Simulation summary

We ran r²SCAN on CoZrP2 (space group P4/nmm) (+3% uniaxial strain along [001]) and found that its density of states within about 0.2 eV of the Fermi energy is 0.536 states/eV per atom, its strain energy is 8.556 meV/atom and its uniaxial stress (tension positive) is 6.450 GPa.
We ran GGA-PBEsol on NiPd (space group R-3m) and found that its density of states within about 0.2 eV of the Fermi energy is 1.660 states/eV per atom, its Fermi-surface average of v_F is 2.804 10⁵ m/s, its degree of spin polarisation around E_F is -77.76 % and its highest spin moment of any atom is 0.866 Bohr magnetons.
When TiBiAl2O6 (space group R32) is calculated with r²SCAN, the density of states within about 0.2 eV of the Fermi energy is 0.293 states/eV per atom, the degree of spin polarisation around E_F is 100 % and the highest spin moment of any atom is 0.766 Bohr magnetons.
We ran PW91 on tetragonal perovskite O3RuSr (space group I4/mcm) ((001) plane strained biaxially by -0.8%) and found that its density of states within about 0.2 eV of the Fermi energy is 0.456 states/eV per atom, its degree of spin polarisation around E_F is -28.25 % and its highest spin moment of any atom is 1.191 Bohr magnetons. Experiment gives unstrained O3RuSr (Pnma) an ordered moment of 1.4 μB (for Ru, neutron powder diffraction).
When CHfNTi (space group P4/mmm) ((001) plane strained biaxially by +1.5%) is calculated with LDA, the density of states within about 0.2 eV of the Fermi energy is 0.285 states/eV per atom, the Fermi-surface average of v_F is 6.794 10⁵ m/s, the strain energy is 10.23 meV/atom and the ⟨σ_∥⟩ (tension positive) is 10.13 GPa.
We ran GGA-PBEsol on Nb3Tl (space group Pm-3n) and found that its density of states within about 0.2 eV of the Fermi energy is 1.452 states/eV per atom.
When AlAs2Tl (space group P4/mmm) is calculated with GGA-PBE, the density of states within about 0.2 eV of the Fermi energy is 0.415 states/eV per atom and the Fermi-surface average of v_F is 7.933 10⁵ m/s.
We ran r²SCAN+rVV10 on CHfSiW (space group R3m) ((0001) plane strained biaxially by -1.6%) and found that its density of states within about 0.2 eV of the Fermi energy is 0.371 states/eV per atom and its Fermi-surface average of v_F is 3.897 10⁵ m/s.
When WN (space group P-6m2) (on the lattice of TaN) is calculated with PBEsol+SOC, the density of states within about 0.2 eV of the Fermi energy is 0.559 states/eV per atom and the Fermi-surface average of v_F is 6.222 10⁵ m/s.
We ran GGA-PBEsol on RuNiGe2 (space group P21) (-2.4% biaxial strain in the (010) plane) (remark: doubtful) and found that its density of states within about 0.2 eV of the Fermi energy is 0.170 states/eV per atom.
We ran GGA-PBE on ordered InP0.5Sb0.5 (space group R-3m) and found that its density of states within about 0.2 eV of the Fermi energy is 0.490 states/eV per atom and its Fermi-surface average of v_F is 7.802 10⁵ m/s.
We ran r²SCAN on Ti3Nb3SnSb (space group R3) (on the lattice of Zr3Nb3SnSb) and found that its density of states within about 0.2 eV of the Fermi energy is 1.448 states/eV per atom.